Simulation summary

Calculations on the ordered Ga₀.₅Al₀.₅P₀.₅Sb₀.₅ (010) surface (space group Cm) (slab thickness = 8.2 Å) with DFT-r2SCAN yield an electron affinity of 3.74 eV. With PET-OMat-S (machine-learned potential), we obtain for Cr at the Mo position (Cr_Mo) in Fe₃MoHf₂ (space group R3̄m) (1 of 4 replaced) (remark: not the ground state) a substitution energy of -0.06 eV. With DFT-r2SCAN, we obtain for the AlCoLa (010) surface (space group C2/m) (slab thickness = 4.4 Å) a density of states within about 0.2 eV of the Fermi level of 0.728 states/eV per atom. With DFT-PBEsol, we obtain for PtRhMnMg (space group F4̄3m) a lattice constant a of 6.108 Å, a density of 11.00 g/cm³, a mean distance to the nearest neighbour of 2.645 Å and a shortest distance between two atoms of 2.645 Å. Experiment gives Tl2HgGeTe4 (I-42m) a volume of 30.85 Å³/atom (175 K, diffraction). Calculations on Tl2HgGeTe4 (space group I-42m) with DFT-PBEsol yield a volume of 30.2 Å³ per atom. With sX-LDA, we obtain for TlAgI₂ (space group I4/mcm) a calculated band gap of 1.93 eV. With BEEF-vdW, we obtain for a neutral In vacancy (V_In) in In₂Sc₆N (space group Fm3̄m) (pure-element reservoirs, 36-atom supercell) (remark: doubtful: it includes the strain energy of another functional's geometry) a formation energy of 3.55 eV. Calculations on a nanosheet of ZrTeS₄ (space group C2/m) (thickness 1 layer) with rVV10 yield an ionization potential of 6.29 eV. Calculations on the PdRhFe (110) surface (space group P4/nmm) (slab thickness = 5.7 Å) with DFT-r2SCAN yield a net magnetic moment of 1.44 μB per atom. Calculations on the In₃AsS₂ (100) surface (space group Immm) (slab thickness = 7.9 Å) with DFT-HSE06 yield a density of states within about 0.2 eV of the Fermi level of 0.133 states/eV per atom. With r²SCAN+SOC, we obtain for the ordered W₀.₅Mo₀.₅ (010) surface (space group Amm2) (slab thickness = 6.7 Å) (remark: doubtful) a density of states within about 0.2 eV of the Fermi level of 0.913 states/eV per atom. Calculations on CuTaGe₂ (space group P4/nmm) with DFT (LDA) yield a density of states within about 0.4 eV of the Fermi level of 0.275 states/eV per atom. With HISS, we obtain for the VHfO₄ (010) surface (space group P2₁/c) (slab thickness = 7.7 Å) (remark: doubtful: it includes the strain energy of another functional's geometry) a surface energy of 1.18 J/m². With DFT-r2SCAN, we obtain for Ir at the Pt position (Ir_Pt) (site 1 of 3) in Pt₂BaP₃ (space group P2₁/c) (1 of 8 replaced) a lattice constant a of 8.400 Å, a lattice constant b of 5.800 Å, a lattice constant c of 11.68 Å, a mean distance from the doped site to its 4 nearest neighbours of 2.295 Å and a change in volume per atom of 0.150 %. Calculations on the (100) surface of W3Mo (space group I4/mmm) (6.7 Å film) with EAM (force field) yield a surface energy of 2.46 J/m². Calculations on ordered Ta₀.₁₂₅Nb₀.₈₇₅As₀.₁₂₅P₀.₈₇₅ (space group P2) with r²SCAN-L yield a density of states within about 0.4 eV of the Fermi level of 0.261 states/eV per atom. With DFT-PBEsol, we obtain for the (110) surface of TiNb2Mn3 (space group P4/mmm) (6.4 Å film) a net magnetic moment of 0.50 μB per atom. With PBEsol+SOC, we obtain for Y at the Pr position (Y_Pr) in Pd₃PrS₄ (space group Pm3̄n) (1 of 4 replaced) (remark: doubtful) a density of states within about 0.4 eV of the Fermi level of 0.704 states/eV per atom. With DFT-PBEsol, we obtain for TiTa4NbC6 (space group Pmm2) a density of states within about 0.4 eV of the Fermi level of 0.320 states/eV per atom. Calculations on the ordered Ga₀.₂Al₀.₈P₀.₂Sb₀.₈ (100) surface (space group Imm2) (slab thickness = 6.4 Å) with PET-MAD-S 1.6 (machine-learned potential) yield a surface energy of 0.66 J/m². Calculations on a (101̄0) thin film of Mo₃CsTe₃ (thickness ≈ 9 Å) with HISS (remark: doubtful: the k-mesh, or the interpolation on it, may be too coarse) yield a work function of 3.18 eV. With TASK, we obtain for a neutral Au vacancy (site 4 of 4) in Au4InSi (space group P-1) (36-atom cell) a density of states within about 0.4 eV of the Fermi level of 0.277 states/eV per atom. Calculations on a neutral O interstitial (Oᵢ) in PbCoIrO₆ (space group P312) (cell size N_atoms = 27) with DFT-r2SCAN (remark: doubtful: the cells may be in different spin or electronic states, so their differences needn't come from the stated change) yield a net spin moment of the cell of 6.208 μB. Calculations on SnPbSSe (space group P2₁/m) with DFT-r2SCAN yield a calculated smallest direct gap of 0.658 eV. Calculations on the Cs₂Te₃ (100) surface (space group Immm) (slab thickness = 4.4 Å) with TASK yield an electron affinity of 1.70 eV. With optPBE-vdW, we obtain for Nb at the Ge position (Nb_Ge) in L12 Ni₃Ge (1 of 8 replaced) (remark: doubtful: it includes the strain energy of another functional's geometry) a substitution energy of -0.10 eV. Calculations on Sn at the In position (Sn_In) (4-fold site) in ordered In₁.₅Al₀.₅Se₃ (space group Cm) (1 of 12 replaced) with HSE06+D3(BJ) (remark: doubtful) yield a net spin moment of the cell of 0.000 μB and a largest spin moment on one atom of 0.000 μB. Calculations on the (110) surface of TiV2Ir (space group Ama2) (7.8 Å film) with DFT-HSE06 yield a calculated band gap of 0.00 eV. Calculations on a neutral Ag vacancy (V_Ag) in AgMgBa (space group P4/nmm) (pure-element reservoirs, 24-atom supercell) with DFT-r2SCAN yield a formation energy of 0.94 eV. Calculations on Mg at the Ag position (Mg_Ag) (next to 5 Ag and 7 Al) in Al₅Ag₄ (space group C2/m) (1 of 12 replaced) with DFT (LDA) (remark: doubtful: it includes the strain energy of another functional's geometry) yield a substitution energy of 0.05 eV. With rVV10, we obtain for Re₃Cl₈F (space group C2/m) (middle one of the dopant pairs) a calculated widest gap near the Fermi level of 0.871 eV and a calculated gap between filled and empty levels of 0.673 eV. With PET-OMat-S (machine-learned potential), we obtain for the (101) surface of Hf4CuZn (space group P4/mcc) (7.9 Å film) a surface energy of 1.67 J/m².